SrAcAlO4 (space group I4mm) by DFT (r2SCAN) -> volume per atom 13.3 Å³/atom
Na3La3Sn2S8 (space group R3m) by DFT (r2SCAN) -> volume per atom 25.7 Å³/atom
KNaSn2I6 (space group R3) by DFT (r2SCAN) -> volume per atom 43.3 Å³/atom
La4H9 (space group I4/mmm) by r2SCAN+rVV10 -> volume per atom 13.7 Å³/atom
Zr2Be2SiB (space group Cmmm), nonmagnetic calculation by DFT (r2SCAN) -> volume per atom 13.2 Å³/atom
Li2TiTe3 (space group C2/m) by DFT (r2SCAN) -> volume per atom 24.7 Å³/atom
Li4GeSi (space group Amm2) by DFT (r2SCAN) -> volume per atom 14.8 Å³/atom
ZnAs2 (space group P2_1/c) by hybrid DFT (HSE06) -> volume per atom 23.6 Å³/atom; vs observed: volume = 23.29 Å³/atom (diffraction)
CsBr2F (space group P4/mmm) by rev-vdW-DF2 -> volume per atom 32.8 Å³/atom
Li2BaGeS4 (space group I-42m) by DFT (r2SCAN) -> volume per atom 22.6 Å³/atom
Ruddlesden-Popper Sr2TiO4 (space group I4/mmm) by r2SCAN+rVV10 -> volume per atom 13.5 Å³/atom; vs observed: volume = 13.58 Å³/atom (diffraction)
InSb5 (space group Immm) by r2SCAN+rVV10 -> volume per atom 28.6 Å³/atom
TlYSe2 (space group R-3m) by DFT (r2SCAN) -> volume per atom 29.1 Å³/atom
ZnPo (space group F-43m) by r2SCAN+rVV10 -> volume per atom 31.1 Å³/atom; vs observed: volume = 31.39 Å³/atom (diffraction)
Nb3O4N2Br (space group Pmm2) by r2SCAN+rVV10 -> volume per atom 15.6 Å³/atom
KRu2Ge2 (space group Fddd) by DFT (r2SCAN) -> volume per atom 21.1 Å³/atom
Ac3Cu2Ge4 (space group C2/m) by DFT (r2SCAN) -> volume per atom 24.4 Å³/atom
LiSr2CuSb2 (space group P-6m2) by r2SCAN+rVV10 -> volume per atom 26.5 Å³/atom
BaPt5Si (space group P4/mmm) by DFT (PBEsol) -> volume per atom 17.4 Å³/atom
SrPt6P2 (space group Pa-3) by DFT (r2SCAN) -> volume per atom 17.2 Å³/atom; vs observed: volume = 16.90 Å³/atom (296 K, diffraction)
ThCo2B2N (space group I4/mmm) by DFT (r2SCAN) -> volume per atom 10.9 Å³/atom
MgH2 (space group Pa-3) by DFT (r2SCAN) -> volume per atom 9.1 Å³/atom; vs observed: MgH2 (P42/mnm): volume = 10.27 Å³/atom (diffraction)
InGaO3 (space group R-3) by DFT (r2SCAN) -> volume per atom 11.1 Å³/atom; vs observed: InGaO3 (P63/mmc): volume = 11.42 Å³/atom (diffraction)
Mg3Cu2Sn3 (space group Imm2) by DFT (r2SCAN) -> volume per atom 21.6 Å³/atom